Simulation summary

PBEsol run on tetragonal BaAuAlGe2 (space group I4mm) finished: stiffness matrix element C33 = 108.8 GPa, stiffness matrix element C44 = 48.34 GPa, ħω_p (directional average) = 5.376 eV, bare in-plane plasma frequency ω_p,ab = 5.904 eV, c-axis Drude plasma frequency = 4.120 eV, direction-averaged resistivity scaling figure of merit (ρ_0λ) = 15.60 10⁻¹⁶ Ω m²
WC run on orthorhombic ZrGeO4 (space group Cmmm), -1.5% biaxial strain parallel to (001) finished: cell volume per atom = 10.9 Å^3/atom; vs expt.: unstrained ZrGeO4 (I41/a): volume = 10.41 Å³/atom (diffraction)
LDA run on rhombohedral Ba4N2HI (space group R-3m) finished: conduction-band effective mass = 0.75 mₑ
AM05 run on tetragonal Cu2CdPbTe4 (space group I-42m) finished: computed electronic band gap = 0.00 eV
LDA run on tetragonal MgAg2GeS4 (space group I-4) finished: cell volume per atom = 21.1 Å^3/atom
r²SCAN run on monoclinic Sc2Si2O7 (space group P21/c) finished: cell volume per atom = 11.4 Å^3/atom; vs expt.: Sc2Si2O7 (C2/m): volume = 11.47 Å³/atom (diffraction)
HSE06 run on monoclinic Pb2SnZnTe4 (space group Pm) finished: computed electronic band gap = 1.27 eV
r2SCAN+rVV10 run on tetragonal Ru2Ni (space group I4/mmm) finished: density of electronic states g(E) within roughly 0.2 eV on either side of the Fermi level = 1.172 states/eV per atom, Fermi-surface average of v_F = 3.874 10⁵ m/s, ħω_p (directional average) = 6.760 eV, bare in-plane plasma frequency ω_p,ab = 7.391 eV, c-axis Drude plasma frequency = 5.276 eV, direction-averaged resistivity scaling figure of merit (ρ_0λ) = 4.931 10⁻¹⁶ Ω m²